Calculations on AgAl (space group P-6m2) with GGA-PBEsol yield a density of states within about 0.2 eV of the Fermi energy of 0.242 states/eV per atom and a mean magnitude of the group velocity on the Fermi surface of 9.586 10⁵ m/s.
With GGA-PBEsol, we obtain for CoBC (space group #187) a density of states within about 0.2 eV of the Fermi energy of 1.055 states/eV per atom, a mean magnitude of the group velocity on the Fermi surface of 1.847 10⁵ m/s, a spin polarization around the Fermi energy of -86.95 % and a max. atomic spin moment ms of 1.572 Bohr magnetons.
With GGA-PBEsol, we obtain for BaTi2HfO6 (space group P4/mmm) a density of states within about 0.2 eV of the Fermi energy of 0.453 states/eV per atom.
Calculations on WTiSe₄ (space group #187) with GGA-PBEsol yield a density of states within about 0.2 eV of the Fermi energy of 0.238 states/eV per atom.
Calculations on HfNb₂CN₂ (space group #107) (using the TiNb₂CN₂ cell parameters) with GGA-PBE yield a density of states within about 0.2 eV of the Fermi energy of 0.313 states/eV per atom, a direction-averaged Drude plasma frequency of 7.560 eV, an in-plane Drude plasma frequency of 9.046 eV, an orientationally averaged ρλ figure of merit of 7.525 10⁻¹⁶ Ω m² and a ρλ perpendicular to the c-axis of 5.397 10⁻¹⁶ Ω m².
With DFT-LDA, we obtain for Hf2Ti2VN5 (space group I4/mmm) a density of states within about 0.2 eV of the Fermi energy of 0.484 states/eV per atom.
With GGA-PBEsol, we obtain for CoMnO3 (space group R-3) (+0.8% biaxial strain in the (0001) plane) (remark: not the ground state) a density of states within about 0.2 eV of the Fermi energy of 0.796 states/eV per atom, a spin polarization around the Fermi energy of -53.89 %, a max. atomic spin moment ms of 2.764 Bohr magnetons, an energy relative to the unstrained structure of 1.005 meV per atom and an average of the two in-plane principal stresses (tension taken as positive) of 2.480 GPa.
As measured, Au (Fm-3m) has a shear modulus of 28.5 GPa (fcc), a Young's modulus of 79 GPa (fcc, 293 K, annealed), a Poisson's ratio of 0.42 and a longitudinal speed of sound of 3.24 km/s (approximate). With PBE+D3, we obtain for fcc gold a density of states within about 0.2 eV of the Fermi energy of 0.286 states/eV per atom, a mean magnitude of the group velocity on the Fermi surface of 13.30 10⁵ m/s, a Voigt–Reuss–Hill shear modulus of 19.31 GPa, an aggregate Young's modulus Y (VRH) of 55.68 GPa, a VRH Poisson's ratio of 0.442 and a longitudinal sound speed in the polycrystalline material of 3.110 km s⁻¹.
Calculations on ordered Ga₀.₅In₀.₅N (space group #187) with GGA-PBE (remark: doubtful) yield a density of states within about 0.2 eV of the Fermi energy of 0.013 states/eV per atom.
Calculations on Pb₂NBr (space group #166) (using the Pb₂NI cell parameters) with r²SCAN yield a density of states within about 0.2 eV of the Fermi energy of 0.088 states/eV per atom.
With GGA-PBEsol, we obtain for GdLaRu₄Si₄ (space group #65) (ε_biax = +1% in the (010) plane, all other strains zero) a density of states within about 0.2 eV of the Fermi energy of 0.520 states/eV per atom, a spin polarization around the Fermi energy of -4.16 %, a max. atomic spin moment ms of 6.806 Bohr magnetons, an energy relative to the unstrained structure of 3.862 meV per atom and an average of the two in-plane principal stresses (tension taken as positive) of 3.769 GPa.
With GGA-PBEsol, we obtain for LiYAgP2 (space group Pmmm) (-1% uniaxial strain along [010]) a density of states within about 0.2 eV of the Fermi energy of 0.406 states/eV per atom, an energy relative to the unstrained structure of 0.809 meV per atom and a longitudinal stress in uniaxial tension (+) or compression (−) of -1.317 GPa.
Calculations on NbMo (space group #65) with GGA-PBE yield a density of states within about 0.2 eV of the Fermi energy of 0.631 states/eV per atom and a mean magnitude of the group velocity on the Fermi surface of 7.461 10⁵ m/s.
With DFT-LDA, we obtain for ScTaFe3Pt3 (space group P-4m2) a density of states within about 0.2 eV of the Fermi energy of 0.691 states/eV per atom, a spin polarization around the Fermi energy of -83.26 % and a max. atomic spin moment ms of 2.213 Bohr magnetons.
Calculations on NiAs-type PtSb (biaxial ε∥ = -1%, (112̄0) plane) with GGA-PBE yield a density of states within about 0.2 eV of the Fermi energy of 0.460 states/eV per atom, an energy relative to the unstrained structure of 2.305 meV per atom and an average of the two in-plane principal stresses (tension taken as positive) of -1.811 GPa.
Calculations on AgCu₅Sn₂ (space group #6) (+1.6% uniaxial deformation along [001]) with GGA-PBE yield a density of states within about 0.2 eV of the Fermi energy of 0.273 states/eV per atom, an energy relative to the unstrained structure of 0.914 meV per atom and a longitudinal stress in uniaxial tension (+) or compression (−) of 1.191 GPa.
With GGA-PBEsol, we obtain for Pd2GeSi (space group Pmn21) (+1.5% biaxial strain in the (001) plane, other dimensions held) a density of states within about 0.2 eV of the Fermi energy of 0.247 states/eV per atom, an energy relative to the unstrained structure of 6.725 meV per atom and an average of the two in-plane principal stresses (tension taken as positive) of 4.666 GPa.
Calculations on MoCo₂ (space group #227) (+1.5% uniaxial deformation along [001]) with GGA-PBEsol yield a density of states within about 0.2 eV of the Fermi energy of 1.646 states/eV per atom, a spin polarization around the Fermi energy of -22.47 %, a max. atomic spin moment ms of 0.627 Bohr magnetons, an energy relative to the unstrained structure of 2.560 meV per atom and a longitudinal stress in uniaxial tension (+) or compression (−) of 4.710 GPa.
With GGA-PBEsol, we obtain for Zr4CBi4 (space group I4/mmm) a density of states within about 0.2 eV of the Fermi energy of 0.989 states/eV per atom, a stiffness matrix element C11 of 71.88 GPa, a stiffness matrix element C12 of 43.38 GPa, a stiffness matrix element C13 of 56.92 GPa, a stiffness matrix element C33 of 117.6 GPa and a stiffness matrix element C44 of -12.14 GPa.
Calculations on MoNbN₂ (space group #187) with r²SCAN yield a density of states within about 0.2 eV of the Fermi energy of 0.480 states/eV per atom and a mean magnitude of the group velocity on the Fermi surface of 3.846 10⁵ m/s.
With r²SCAN, we obtain for L10 NiPd (strained +3.6% in shear between [100] and [001]) a density of states within about 0.2 eV of the Fermi energy of 1.392 states/eV per atom, a mean magnitude of the group velocity on the Fermi surface of 3.048 10⁵ m/s, a spin polarization around the Fermi energy of -81.63 % and a max. atomic spin moment ms of 0.935 Bohr magnetons.
With GGA-PBEsol, we obtain for ZrTiSi4 (space group F222) a density of states within about 0.2 eV of the Fermi energy of 0.358 states/eV per atom.
Calculations on SmRuSi (space group P4/nmm) (+2.4% biaxial strain in the (001) plane) with LDA (VWN) yield a density of states within about 0.2 eV of the Fermi energy of 4.486 states/eV per atom, a spin polarization around the Fermi energy of 92.86 % and a max. atomic spin moment ms of 5.640 Bohr magnetons.
Calculations on AuSn₈Sb (space group #21) with vdW-DF-cx yield a density of states within about 0.2 eV of the Fermi energy of 0.466 states/eV per atom.